WC run on tetragonal InPd5P (No. 123) finished: computed E_gap = 0.00 eV
PBE+D3(BJ) run on trigonal ordered Ga0.5Al0.5As (No. 156), -2.4% biaxial strain in the (0001) plane, other dimensions held finished: computed E_gap = 1.04 eV
RPBE+D3(BJ) run on trigonal Sb4Al2P3As3 (No. 156), at 4 GPa finished: computed E_gap = 0.00 eV
PBE0@PBE run on monoclinic TaLiO3 (No. 15), -2% biaxial strain in the (100) plane finished: computed E_gap = 6.71 eV; vs experiment: unstrained TaLiO3 (R3c): band gap = 4.7 eV
PBE+D3(BJ) run on orthorhombic Ga5Cd3 (No. 25) finished: computed E_gap = 0.00 eV
DFT (PBEsol) run on monoclinic SnCdO3 (No. 12), -1.6% biaxial strain in the (100) plane finished: computed E_gap = 0.66 eV; vs experiment: unstrained SnCdO3 (Pnma): optical gap = 3.0 eV (at an unstated temperature)
DFT (PBE) run on tetragonal PbZnSc2 (No. 123), +4.5% uniaxial strain along [100], other dimensions held finished: computed E_gap = 0.00 eV
HSE06@PBE run on o-SiP2 (No. 55), +1.5% shear strain between [010] and [001] finished: computed E_gap = 1.85 eV; vs experiment: unstrained SiP2 (Pbam): optical gap = 1.89 eV (300 K, optical absorption)
PBEsol+SOC run on InAl3P2As2 (Pmm2) finished: computed E_gap = 1.01 eV
DFT (PBE) run on MgZrAgTl (F-43m) finished: computed E_gap = 0.00 eV
GLLB-SC run on trigonal ordered Cd0.5Mg0.5Te (No. 156), +1.6% biaxial strain in the (0001) plane, other dimensions held finished: computed E_gap = 2.26 eV
DFT (PBEsol) run on rhombohedral GaIn3P3As (No. 160), +2% biaxial strain in the (0001) plane (remark: doubtful: the gap is so narrow that the bands may be crossed or inverted) finished: computed E_gap = 0.11 eV
DFT (PBEsol) run on monoclinic Nb2Ta2AsP3 (No. 8), -1.2% biaxial strain in the (010) plane finished: computed E_gap = 0.00 eV
HSE06@PBE run on rhombohedral SnCd2GeO6 (No. 146), +1.6% biaxial strain in the (0001) plane finished: computed E_gap = 2.40 eV
DFT-LDA run on orthorhombic TaCl2I2 (No. 71) finished: computed E_gap = 0.95 eV
PBE0@PBE run on vacancy-ordered double perovskite HfCs2I6, +3% biaxial strain in the (110) plane finished: computed E_gap = 3.96 eV
AM05 run on Cr3C2N (P-62m), +1.6% biaxial strain in the (0001) plane (remark: doubtful) finished: computed E_gap = 0.00 eV
DFT (PBEsol) run on zinc-blende BP (F-43m) finished: computed E_gap = 1.11 eV; vs experiment: band gap = 2.0 eV (adamantine, 300 K)
mBJ run on Mg2CdZn2O5 (R3m) finished: computed E_gap = 1.98 eV
HSE06@PBE run on CsCl-type TlI (No. 221) finished: computed E_gap = 2.38 eV; vs experiment: TlI (Cmcm): band gap = 2.79 eV
SCAN run on trigonal In3P2As (No. 156), +1.5% biaxial strain in the (0001) plane, other dimensions held finished: computed E_gap = 0.39 eV
DFT-LDA run on K2TaNbO6 (Pm) finished: computed E_gap = 1.81 eV; vs experiment: KTa0.5Nb0.5O3 (alloy): band gap = 3.6 eV
GLLB-SC run on Ba2SnGeSe4, sheet, on the lattice of Ba2SnGeS4 finished: computed E_gap = 0.27 eV
DFT (PBE) run on orthorhombic Ni6Pd3Fe2Mn (No. 25), +2.4% biaxial strain in the (001) plane finished: computed E_gap = 0.00 eV
MS2 run on trigonal GaInSc2O6 (No. 164) finished: computed E_gap = 2.59 eV
DFT-LDA run on rhombohedral Cd6Se5Te (No. 146), -2% uniaxial strain along [0001] finished: computed E_gap = 0.46 eV
DFT (PBE) run on Al3PAsSb (Cm) finished: computed E_gap = 1.00 eV
DFT (PBEsol) run on CoFe (P2/c) finished: computed E_gap = 0.00 eV; vs experiment: CoFe (phase not stated): band gap = 0 eV (metallic, no gap)
HSE06@PBE run on InS, sheet, +1.5% uniaxial strain in its plane, at right angles to a shortest lattice vector, other dimensions held finished: computed E_gap = 2.66 eV
PBEsol+D3 run on trigonal AlIn2N3 (No. 156), +2% biaxial strain in the (0001) plane, other dimensions held finished: computed E_gap = 0.36 eV
WC run on LiZnAuSn (F-43m), at 3 GPa finished: computed E_gap = 0.00 eV
DFT (PBEsol) run on trigonal LuYLa2O6 (No. 156), -2.25% biaxial strain in the (0001) plane, other dimensions held finished: computed E_gap = 4.16 eV